Simulation summary

When Zn7Mg3Te10 (space group #115) is calculated with r²SCAN, the volume is 30.1 Å3/atom.
We ran r²SCAN on TlFeSe2O8 (space group #150) and found that its volume is 15.8 Å3/atom.
We ran r²SCAN on SrLi6ON2 (space group #164) and found that its volume is 10.2 Å3/atom.
When Nb3SBr7 (space group P3m1) is calculated with r²SCAN+rVV10, the volume is 25.2 Å3/atom.
When AuLuTe2 (space group #113) is calculated with r²SCAN+rVV10, the volume is 27.3 Å3/atom.
Measurements on CaTiF6 (R-3m) find a volume of 16.99 Å³/atom (diffraction). When calcium fluorotitanate (space group #74) is calculated with r²SCAN, the volume is 22.1 Å3/atom.
We ran PBE on Cs3BAs2 (space group #71) and found that its volume is 41.9 Å3/atom.
When BaTl4Rb4O5 (space group #87) is calculated with r²SCAN+rVV10, the volume is 25.4 Å3/atom.
We ran r²SCAN on GeTa4O12 (space group #82) and found that its volume is 13.0 Å3/atom.
When Pb2BaP2 (space group #194) is calculated with rev-vdW-DF2, the volume is 33.3 Å3/atom.
We ran r²SCAN on KAgI2O6 (space group #2) and found that its volume is 20.9 Å3/atom.
We ran r²SCAN+rVV10 on Ra2AgSb (space group Fm-3m) and found that its volume is 38.0 Å3/atom.